Simulation summary

With MACE-MPA-0 (machine-learned potential), we obtain for tetragonal Ba3HfO9Ti2 in P4/mmm (uniaxial strain ε = +1% along [001]) a volume per atom of 13.8 Å³ per atom.
Calculations on trigonal HgSe3Te3Zn5 in P3m1 with Stillinger-Weber (force field) yield a volume per atom of 26.2 Å³ per atom.
With rVV10, we obtain for trigonal BGaP2 in P-3m1 (remark: doubtful: it relaxed to a cell whose proportions differ from the given one's by over 8%) a volume per atom of 15.9 Å³ per atom.
With PBE+U, we obtain for LiCoTi2F11 in C2/m a volume per atom of 12.5 Å³ per atom.
Calculations on monoclinic Ge2MoNb2Si4 in Cm with PBE yield a volume per atom of 15.0 Å³ per atom.
Calculations on orthorhombic GeNiPdSi in Pmc21 (uniaxial strain ε = +1.2% along [100]) with PET-OMat-S (machine-learned potential) yield a volume per atom of 14.4 Å³ per atom.
Calculations on trigonal ordered Hg0.5Zn0.5S0.5Te0.5 in P3m1 with MACE-MPA-0 (machine-learned potential) yield a volume per atom of 28.3 Å³ per atom.
With PET-OMat-S (machine-learned potential), we obtain for tetragonal ordered Sc0.5Al0.5N in P4/mmm (biaxial ε_∥ = -2%, (110) plane) a volume per atom of 9.9 Å³ per atom.
With PBEsol, we obtain for CaGa2 in P63/mmc (-1% biaxial strain in the (0001) plane) a volume per atom of 20.2 Å³ per atom.
With MACE-MPA-0 (machine-learned potential), we obtain for Y2Ti2O3S3 in P-4m2 a volume per atom of 17.8 Å³ per atom.
Calculations on WS2 in P63/mmc (+2% uniaxial strain along [11-20]) with PET-MAD-S 1.6+D3(BJ) (machine-learned potential) yield a volume per atom of 18.2 Å³ per atom. Experiment gives unstrained WS2 (P63/mmc) a volume of 17.68 Å³/atom (diffraction).
Calculations on cubic BiO6Sn2Ti in Fm-3m with SevenNet-0 (machine-learned potential) yield a volume per atom of 14.2 Å³ per atom.
With PET-OMat-S (machine-learned potential), we obtain for CuAu-I Ga0.5Al0.5As (biaxial ε_∥ = +2%, (001) plane) a volume per atom of 24.2 Å³ per atom.
Calculations on orthorhombic lithium metasilicate in Cmc21 with PBEsol yield a volume per atom of 9.8 Å³ per atom. In experiments on it, the volume is 9.83 Å³/atom (298 K, diffraction).
With r²SCAN+D4, we obtain for Al4Te2SeS in P3m1 a volume per atom of 27.4 Å³ per atom.
With Stillinger-Weber (force field), we obtain for trigonal S2TeZn3 in P3m1 a volume per atom of 22.9 Å³ per atom.
With PBEsol, we obtain for HfGeSi4O12 in C2 a volume per atom of 14.1 Å³ per atom.
With PBEsol, we obtain for trigonal As5In6Sb in P3m1 a volume per atom of 29.2 Å³ per atom.
With PET-OMAD-S (machine-learned potential), we obtain for LiBi6Se8 in R-3 a volume per atom of 26.9 Å³ per atom.
With Buckingham (force field), we obtain for rutile titanium dioxide (biaxial ε_∥ = -1%, (001) plane) a volume per atom of 10.0 Å³ per atom. In the lab, unstrained TiO2 (P42/mnm) shows a volume of 10.39 Å³/atom (300 K, diffraction).
With PBE+D3(BJ), we obtain for trigonal vanadium disulfide in P-3m1 a volume per atom of 16.0 Å³ per atom.
Calculations on trigonal AlBiO4 in P3221 with SevenNet-l3i5+D3(BJ) (machine-learned potential) yield a volume per atom of 14.6 Å³ per atom.
With PBEsol, we obtain for rhombohedral B2GeO6Pb in R-3 a volume per atom of 11.0 Å³ per atom.
Calculations on cubic ordered BaZr0.5Ti0.5O3 in Fm-3m with PBEsol yield a volume per atom of 13.6 Å³ per atom.
Calculations on trigonal N3Sc2Y in P-3m1 (biaxial ε_∥ = +0.5%, (0001) plane) with PBEsol yield a volume per atom of 12.3 Å³ per atom.
Calculations on hexagonal C2CrSc in P63/mmc with PBEsol yield a volume per atom of 10.0 Å³ per atom.
With PBE, we obtain for hexagonal ordered Sn0.5Ge0.5 in P63/mmc a volume per atom of 25.2 Å³ per atom.
With PET-OMat-S+D3(BJ) (machine-learned potential), we obtain for HfSeS in P-3m1 (-1.5% biaxial strain in the (0001) plane) a volume per atom of 22.3 Å³ per atom.
With GFN1-xTB (tight binding), we obtain for rock-salt TiN in Fm-3m (+3% uniaxial strain along [001]) a volume per atom of 9.3 Å³ per atom. Experimentally, unstrained TiN (Fm-3m) has a volume of 9.51 Å³/atom (diffraction).
Calculations on monoclinic GaPRu2 in P21 (uniaxial strain ε = -3% along [001]) with MACE-MPA-0 (machine-learned potential) yield a volume per atom of 13.6 Å³ per atom.
With PET-MAD-S 1.6 (machine-learned potential), we obtain for monoclinic ordered W0.25Mo0.75N in P2/m (uniaxial strain ε = +2% along [010]) a volume per atom of 10.1 Å³ per atom.
Calculations on cubic Mn3Ga in Fm-3m with PBEsol yield a volume per atom of 11.6 Å³ per atom.